compound & space group & case & method & remark & result & lab value \\
\hline
La2O3 & P6/mmm & -1% biaxial strain in the (0001) plane & MACE-MPA-0 (machine-learned potential) & - & energy difference ΔE with respect to the unstrained lattice 2.406 meV/atom; mean biaxial stress (tension positive) -1.701 GPa & - \\
InSr$_{2}$PO$_{6}$ & Fm$\bar{3}$m, cubic & - & GGA-PBEsol & - & formation enthalpy -2.4 eV/atom & - \\
BaSrTi2O6 & Fm-3m & +1.5% uniaxial strain along [111] & GGA-PBEsol & doubtful & hole effective mass (harmonic mean over directions) 1.137 m_e & - \\
BiSbSe$_{3}$ & - & nanosheet & r²SCAN & - & electron affinity χ 4.9 eV & - \\
SnSi3 & P-4m2 & +3% biaxial strain in the (001) plane, other dimensions held & GGA-PBE & - & lowest optical-branch frequency at the BZ center (negative for an imaginary mode) 106.2 cm^-1 & - \\
L12 AlPt$_{3}$ & - & (001)-plane biaxial strain: +1.6% & r²SCAN & - & calculated density 17.02 g/cm^3; average nearest-neighbor distance ⟨d$_{NN}$⟩ 2.749 Å; shortest Al–neighbor distance in the first coordination shell 2.749 Å; longest Al bond length in the first coordination shell 2.795 Å; ε$_{⊥}$ (normal to the (001) plane) -1.763 % & unstrained AlPt3 (phase not stated): density 17.453 g/cm³ (X-ray) \\
Si$_{3}$C$_{5}$ & P$\bar{4}$3m, cubic & - & GGA-PBE & - & ν$_{H}$ 0.151; calculated Vickers hardness (empirical relation) 32.73 GPa; v$_{L}$ (polycrystal) 12.78 km/s; transverse wave speed c$_{T}$ in a polycrystalline solid 8.192 km/s; Θ$_{D}$ (elastic) 1275 K & - \\
Hf$_{2}$Pb$_{3}$O$_{7}$ & I4/mmm, tetragonal & P = 1.5 GPa & MACE-MPA-0+D3(BJ) (machine-learned potential) & - & atomic volume 15 Å^3/atom & - \\
ordered PbSe$_{0.4}$Te$_{0.6}$ & C2/m, monoclinic & (001)-plane biaxial strain: +1% & LDA & - & atomic volume 30 Å^3/atom & - \\
MnCs$_{6}$Sb$_{3}$ & P2$_{1}$/m, monoclinic & - & GGA-PBE & - & formation enthalpy -0.3 eV/atom & - \\
PbFCl-type LaOI & - & - & PBEsol+SOC & doubtful: it relaxed to a cell whose proportions differ from the given one's by over 8% & elastic stiffness constant C$_{44}$ 9.05 GPa; ν$_{H}$ 0.191 & - \\
Co3NiGe2 & Pm & +1.5% shear strain between [100] and [010] & MACE-MPA-0 (machine-learned potential) & - & energy difference ΔE with respect to the unstrained lattice 0.668 meV/atom; stress in shear 1.226 GPa & - \\
H2NiSO5 & C2/c & -1% uniaxial strain along [001] & GGA-PBE & - & longest S bond length in the first coordination shell 1.507 Å; mean strain normal to the load axis 0.273 % & - \\
Au2Cu2InSn & I4mm & - & r²SCAN & - & atomic volume 18 Å^3/atom & - \\
Al2PAs & R3m & -1.5% biaxial strain in the (0001) plane & GGA-PBEsol & - & a-axis length 3.882 Å; unit-cell edge length c 19.48 Å; calculated density 3.132 g/cm^3; average nearest-neighbor distance ⟨d$_{NN}$⟩ 2.381 Å; shortest P–neighbor distance in the first coordination shell 2.368 Å; longest P bond length in the first coordination shell 2.373 Å & - \\
ordered InP$_{0.5}$Sb$_{0.5}$ & P$\bar{4}$m2, tetragonal & - & LDA & - & elastic stiffness constant C$_{44}$ 32.60 GPa; ν$_{H}$ 0.306; calculated Vickers hardness (empirical relation) 3.805 GPa; v$_{L}$ (polycrystal) 4.057 km/s; transverse wave speed c$_{T}$ in a polycrystalline solid 2.146 km/s; Θ$_{D}$ (elastic) 232.4 K & - \\
CsMnOF3 & Pbam & - & PBE+U & - & magnetic moment 0.5 μB/atom & - \\
AuHO & Aem2, orthorhombic & - & optB86b-vdW & doubtful: the gap is so narrow that the bands may be inverted & electron effective mass 0.71 m_e & - \\
PtAgCu4 & Pm & - & EAM (force field) & - & Hill-averaged shear modulus G$_{H}$ 29.76 GPa; modulus of elasticity (Hill average) 81.58 GPa & - \\
SiC & P6$_{3}$/mmc, hexagonal & - & LDA & - & near-Fermi-level density of states (DOS, window half-width ≈ 0.2 eV) 0.112 states/eV per atom; energy relative to the R3m phase 725.1 meV/atom & - \\
MoW$_{2}$NbSe$_{8}$ & Pmm2, orthorhombic & (010)-plane biaxial strain: -0.75% & PBE+D3(BJ) & - & a-axis length 3.292 Å; b lattice parameter 12.67 Å; unit-cell edge length c 5.704 Å; calculated density 8.290 g/cm^3; average nearest-neighbor distance ⟨d$_{NN}$⟩ 2.536 Å; shortest Mo–neighbor distance in the first coordination shell 2.531 Å & - \\
zinc-blende MgSe & - & - & HSE06@PBE & - & calculated electronic band gap 3.4 eV & band gap 4.0 eV (zincblende) \\
Na2TaNbO6 & P4/mmm & -1% biaxial strain in the (001) plane & PET-OMat-S (machine-learned potential) & - & energy difference ΔE with respect to the unstrained lattice 3.761 meV/atom; mean biaxial stress (tension positive) -4.852 GPa & - \\
V$_{2}$CaBa$_{3}$O$_{9}$ & P6$_{3}$/mmc, hexagonal & - & PBE+U & - & magnetic moment 0.0 μB/atom & - \\
B31 NiSi & - & -1% strain applied along the [001] axis & GGA-PBE & - & atomic volume 12 Å^3/atom & unstrained NiSi (Pnma): volume 12.10 Å³/atom (diffraction) \\
CoBiSr$_{3}$O$_{6}$ & R$\bar{3}$c, rhombohedral & - & r²SCAN & - & magnetic moment 0.0 μB/atom & - \\
PdRbCsBr$_{5}$Cl & Imm2, orthorhombic & - & r²SCAN & - & formation enthalpy -1.3 eV/atom & - \\
SnSe & Fm$\bar{3}$m, cubic & at the lattice parameters of CdSe & PET-OMat-S (machine-learned potential) & - & K$_{0}$ 102 GPa & unstrained SnSe (alpha-SnSe, GeS type, orthorhombic Pnma): bulk modulus 31.1 GPa (synchrotron powder XRD in DAC) \\
B20 CoSi & - & at the lattice parameters of CoGe & GGA-PBEsol & - & Hill-averaged shear modulus G$_{H}$ 79.38 GPa; modulus of elasticity (Hill average) 191.8 GPa; elastic stiffness constant C$_{11}$ 193.3 GPa; elastic stiffness constant C$_{12}$ 67.51 GPa; elastic stiffness constant C$_{44}$ 92.75 GPa & unstrained CoSi (P213): C11 345.3 GPa (single crystal, 300 K), C12 131.3 GPa (single crystal, 300 K), C44 115.9 GPa (single crystal, 300 K) \\
PbCsI$_{3}$ & Pm$\bar{3}$m, cubic & at the lattice parameters of CsPbBr$_{3}$ & r²SCAN & - & hole effective mass (harmonic mean over directions) 0.060 m_e & - \\
FeCdSe$_{2}$ & Cm, monoclinic & - & GGA-PBEsol & - & largest on-site spin moment 2.961 Bohr magnetons & - \\
GdNa$_{3}$Br$_{6}$ & R3, rhombohedral & [0001] axis strained by +1.5%, remaining dimensions unchanged & GGA-PBE & - & average nearest-neighbor distance ⟨d$_{NN}$⟩ 2.894 Å; shortest Br–neighbor distance in the first coordination shell 2.846 Å; longest Br bond length in the first coordination shell 3.138 Å & - \\